First-principles data

PbGeSe3 (space group P3m1, trigonal), biaxial ε_∥ = -1.5%, (0001) plane | r2SCAN+rVV10 (remark: doubtful: it relaxed to a cell whose proportions differ from the given one's by over 8%) | volume: 24.9 A^3/atom
TiWAl4 (space group Amm2) | EAM (force field) | volume: 17.0 A^3/atom
ScTaO4 (space group Cmc21), +2.4% uniaxial strain along [100] | DFT (r2SCAN) | volume: 12.8 A^3/atom
Ga5AlN6 (space group P31m, trigonal), biaxial ε_∥ = +1.5%, (0001) plane | DFT (PBE) | volume: 11.8 A^3/atom
Cu2ZnSnO4 (space group P-3m1), -2.4% biaxial strain in the (0001) plane | rigid-ion Morse (force field) | volume: 12.6 A^3/atom
Li3Ag3Sn2 (space group R3m, rhombohedral), -0.5% [1-100] uniaxial strain | CHGNet 0.3.0 (machine-learned potential) | volume: 18.5 A^3/atom
δ-WN (space group P-6m2), -1.6% biaxial strain in the (0001) plane | DFT (PBE) | volume: 10.2 A^3/atom [observed: unstrained WN (P-6m2): volume 10.23 Å³/atom (diffraction)]
2H-MoTe2 (space group P63/mmc), +1.5% biaxial strain in the (0001) plane | rev-vdW-DF2 | volume: 25.9 A^3/atom [observed: unstrained MoTe2 (P63/mmc): volume 24.96 Å³/atom (diffraction)]
rocksalt calcium telluride (space group Fm-3m, cubic) | PBE+D3 | volume: 31.8 A^3/atom [observed: volume 31.93 Å³/atom (diffraction)]
silver (space group C2/m, monoclinic) | DFT (PBE) | volume: 17.8 A^3/atom [observed: Ag (Fm-3m): volume 17.06 Å³/atom (diffraction)]
Pb2SnTiO6 (space group R3m, rhombohedral) | DFT (PBE) | volume: 13.5 A^3/atom
Pb4Te3S (space group Cmmm, orthorhombic) | PET-OMAD-S (machine-learned potential) | volume: 29.2 A^3/atom